DFT results

| Compound | Space group | Case | Functional | Remark | Result | measured |
|---|---|---|---|---|---|---|
| MoPt4 | R-3m | - | HSE06 | - | incompressibility 277 GPa | - |
| TaPtSi | Cmcm | - | r2SCAN | - | mean atomic volume 15.3 Å³ per atom | - |
| Cu2O | Pn-3m | +6.75% shear deformation between [110] and [001] | BEEF-vdW | - | effective mass of electrons 0.95 m_e | unstrained Cu2O (cuprite, Pn-3m): electron mass 1 m_e (single crystal, 1.2 K, magneto-absorption up to 32 T with exciton level fit) |
| ZnO | R3m | -1% biaxial strain in the (10-10) plane | HSE06 | - | calculated E_gap 2.41 eV | unstrained ZnO (hexagonal (C6v)): band gap 3.44 eV (single crystal, direct) |
| CTe2 | Pbcn | (001)-plane biaxial strain: -0.8% | HSE06+D3 | - | calculated E_gap 1.50 eV | - |
| Zn2Pb2GeO8 | C2/m | on the lattice of Zn2Sn2GeO8 | PBEsol | doubtful | hole effective mass (harmonic mean over directions) 4.402 m_e | - |
| A15 Nb3Al | Pm-3n | under 3 GPa | WC | - | density of states within about 0.2 eV of the Fermi energy 1.511 states/eV per atom | - |
| GeSi5 | P2/c | (001)-plane biaxial strain: +1% | BEEF-vdW | - | effective mass of electrons 0.29 m_e | - |